* MnP-type WP (Pnma): PET-OMat-S (machine-learned potential) volume per atom 14.7 Å³/atom; vs experimental value: volume = 14.39 Å³/atom (diffraction)
* niobium molybdenum oxide (NbMo2O6) (P42/mnm, No. 136): r2SCAN volume per atom 11.4 Å³/atom
* CrPt4 intermetallic (I4/m, No. 87): MACE-MPA-0 (machine-learned potential) (remark: not the ground state) volume per atom 15.1 Å³/atom
* WCo2Zn intermetallic (P4/mmm, No. 123), -2.4% biaxial strain in the (001) plane: LDA volume per atom 11.5 Å³/atom
* MnPd2Li intermetallic (Fm-3m, No. 225): MACE-MPA-0 (machine-learned potential) volume per atom 14.4 Å³/atom
* antifluorite Mg2Si, +1.6% uniaxial strain along [111]: r2SCAN volume per atom 21.3 Å³/atom; vs experimental value: unstrained Mg2Si (Fm-3m): volume = 21.22 Å³/atom (diffraction)
* ScHf3C2Se2 (P3m1, No. 156): r2SCAN volume per atom 15.9 Å³/atom
* C4H9N5 (C2/c), -1% biaxial strain in the (001) plane: PET-MAD-S 1.6+D3(BJ) (machine-learned potential) volume per atom 8.5 Å³/atom; vs experimental value: unstrained C4H9N5 (C2/c): volume = 8.69 Å³/atom (150 K, diffraction)
* ordered Ga0.5Al0.5Se (I4/mcm, No. 140), +0.5% biaxial strain in the (001) plane: PBEsol volume per atom 22.5 Å³/atom
* Hf3GeC2 (P63/mmc, No. 194): BEEF-vdW volume per atom 14.9 Å³/atom
* Sb8Se5STe6 (Cm), -1.5% uniaxial strain along [100]: MACE-MPA-0+D3(BJ) (machine-learned potential) volume per atom 28.3 Å³/atom
* Si (C2/m, No. 12), +3.6% biaxial strain in the (010) plane: GFN1-xTB (tight binding) volume per atom 24.2 Å³/atom; vs experimental value: unstrained Si (Fd-3m): volume = 20.02 Å³/atom (298 K, diffraction)
* chromium hafnium zirconium sulfide (Cr2HfZr2S8) (C2/m, No. 12): LDA volume per atom 18.2 Å³/atom
* Ti3MoAl2 intermetallic (P-3m1, No. 164), +0.75% uniaxial strain along [0001]: EAM (force field) volume per atom 17.7 Å³/atom
* Sn6S2PoTe3 (C2/m, No. 12): PET-MAD-S 1.6 (machine-learned potential) volume per atom 30.7 Å³/atom
* KIrTe2 (P-3m1): HSE06 volume per atom 28.1 Å³/atom